Computed values

At the r²SCAN level, the (100) facet of tetragonal CoPtW2 (I4/mmm) (9.4 Å film) shows a calculated E_gap of 0.0 eV. At the GGA-PBEsol level, the (110) surface of Ti2NbPd (P4/mmm) (6.7 Å film) shows a vacuum work function of 4.3 eV. According to GGA-PBEsol, Ge3Si3N8 (P-6) has an absorption edge at α = 10 μm⁻¹ of 4.683 eV, an optical reflectivity at a wavelength of 589 nm of 14.90 %, a n at 589 nm of 2.257, a 589 nm extinction coefficient of 0.000, a n at 193 nm of 2.769 and a 193 nm extinction coefficient of 0.932. According to r²SCAN, a Pb_Ta center in tetragonal CrMo2N2Ta (P4mm) (1 in 4) (remark: doubtful) has a mean density of states in a window of roughly ±0.4 eV centred on EF of 0.418 states/eV per atom, a spin polarization near EF of 7.29 %, a M_tot per cell of 8.166 μB and a largest local spin magnetic moment μ_spin of 2.579 μB. At the GGA-PBEsol level, the (101) surface of BaNiAuP (P4/nmm) (7.3 Å film) shows a vacuum work function of 3.7 eV. At the HSE level, a neutral V_Ga center in monoclinic AlBGaN3 (P2_1) (36-atom cell, from the pure elements) (remark: doubtful: it includes the strain energy of another functional's geometry) shows a defect formation enthalpy ΔHf of 6.5 eV. At the r²SCAN level, a P_O center in tetragonal Hf2N2O (I4/mmm) (1 in 5) shows a calculated largest energy gap near the Fermi level of 1.529 eV and a calculated HOMO-LUMO gap of 0.000 eV. At the HSE level, a Nb_Ta center in hexagonal FeGeTa (P6_3mc) (1 in 12) shows a mean density of states in a window of roughly ±0.4 eV centred on EF of 0.299 states/eV per atom, a spin polarization near EF of -24.06 %, a M_tot per cell of 22.8 μB and a largest local spin magnetic moment μ_spin of 2.510 μB. At the HSE06+D3 level, a neutral V_S center (site 3 of 5) in trigonal ordered GaSe0.375S0.625 (P3m1) (48-atom cell) shows a calculated largest energy gap near the Fermi level of 1.159 eV and a calculated HOMO-LUMO gap of 1.159 eV. At the HSE level, an Ag_Rh center (next to 6 Rh and 6 Sn) in orthorhombic Rh5Sn3 (Cmmm) (1 in 20) shows a mean density of states in a window of roughly ±0.4 eV centred on EF of 0.315 states/eV per atom. According to GGA-PBEsol, a Bi_Te center (site 2 of 2) in monoclinic Ag2SSnTe3Zn (Cm) (1 in 12) (remark: doubtful) has a ΔE_sub of 0.9 eV. According to r²SCAN, PtNi2Cu4 (R3m) has a mean density of states in a window of roughly ±0.4 eV centred on EF of 0.684 states/eV per atom, a spin polarization near EF of -36.41 % and a largest local spin magnetic moment μ_spin of 0.379 μB. According to TPSS, a neutral P_Al center in monoclinic Al2Ga2P3Sb (C2) (32-atom cell) has a M_tot per cell of 0.000 μB and a largest local spin magnetic moment μ_spin of 0.000 μB. At the vdW-DF-cx level, orthorhombic Hf4IrMn3 (Pmmm) shows a mean density of states in a window of roughly ±0.4 eV centred on EF of 0.970 states/eV per atom, a spin polarization near EF of -33.19 % and a largest local spin magnetic moment μ_spin of 0.496 μB. According to GGA-PBEsol, tetragonal Ag2Ta3 (I4/mmm) has a mean atomic volume of 17 Å3/atom. According to HSE, a Hf_Zr center in rhombohedral CCrNZr (R3m) (25% Hf) (remark: not the ground state) has a M_tot per cell of 11.71 μB and a largest local spin magnetic moment μ_spin of 2.704 μB. At the SOGGA level, the (001) facet of orthorhombic CuGe2Pd8 (Immm) (5.7 Å film) shows a vacuum work function of 5.1 eV. According to DFT-LDA, a sheet of Bi4GeSnTe8 has a calculated largest energy gap near the Fermi level of 0.575 eV and a calculated HOMO-LUMO gap of 0.575 eV. At the r²SCAN level, the (010) surface of CrMnSb2O8 (Cmmm) (9.9 Å film) (remark: not the ground state) shows a net magnetization of 0.6 Bohr magnetons per atom. At the r²SCAN level, hexagonal BaCrS3 (P6_3/mmc) shows a mean density of states in a window of roughly ±0.2 eV centred on EF of 0.798 states/eV per atom, a spin polarization near EF of 82.74 % and a largest local spin magnetic moment μ_spin of 2.331 μB. According to GGA-PBEsol, a (100) film of Al3Au3La (about 9 Å thick (on the ordered crystal's own axes), with In for the outermost Al) has a mean density of states in a window of roughly ±0.2 eV centred on EF of 0.561 states/eV per atom. According to optPBE-vdW, Ni substituting for As in Sc4AsTe3 (Cmmm) (1 in 4) has a ΔE_sub of 2.0 eV. At the GGA-PBEsol level, a Sn_Al center in tetragonal Al2Sc2Zn (P4/mbm) (1 in 16) shows a ΔE_sub of -0.3 eV. According to HISS, the (100) facet of tetragonal gadolinium ditelluride (P4/nmm) (4.4 Å film) (remark: doubtful: it includes the strain energy of another functional's geometry) has a γ_surf of 0.4 J/m². At the rSCAN level, monoclinic As8Mo2NbTa (Pm) (remark: doubtful: it includes the strain energy of another functional's geometry) shows a ΔHf of -0.4 eV per atom. At the GGA-PBEsol level, the (110) facet of tetragonal CuLa4Zn (P4/mmm) (10.5 Å film) shows a vacuum work function of 3.0 eV. According to r²SCAN+D3(BJ), monoclinic zirconium trisulfide (P2_1/m) has a cell parameter a of 5.134 Å, a lattice constant b of 3.633 Å, a unit-cell parameter c of 8.982 Å, a mass density of 3.745 g/cm³, an avg. NN distance rNN of 2.332 Å and a conventional-cell β of 97.27 °. In experiments on it, a = 5.12, b = 3.62, c = 8.98 Å (powder X-ray diffraction, on the paper's own axes) and the density is 3.66 g/cm³ (monoclinic, 298 K). At the HSE level, a neutral In_Ga center in monoclinic GaIn6 (C2/m) (28-atom cell) shows a mean density of states in a window of roughly ±0.4 eV centred on EF of 0.407 states/eV per atom. At the OFR2 level, Ca2PtAu (P4/mmm) shows a mean carrier speed at the Fermi energy of 6.790 10⁵ m/s. According to HISS+SOC, the (100) facet of tetragonal ordered In0.2Al0.8Sb (I-4m2) (8.8 Å film) has an ionisation energy of 5.3 eV. According to SevenNet-0 (machine-learned potential), a neutral V_Se center (next to 1 In and 3 Mg) in monoclinic CuInMg2Se4 (Cm) (32-atom cell, from the pure elements) has a defect formation enthalpy ΔHf of 3.4 eV. According to vdW-DF-C09, a B_Te center in tetragonal Te4Zr5 (I4/m) (1 in 12) has a mean density of states in a window of roughly ±0.4 eV centred on EF of 0.735 states/eV per atom.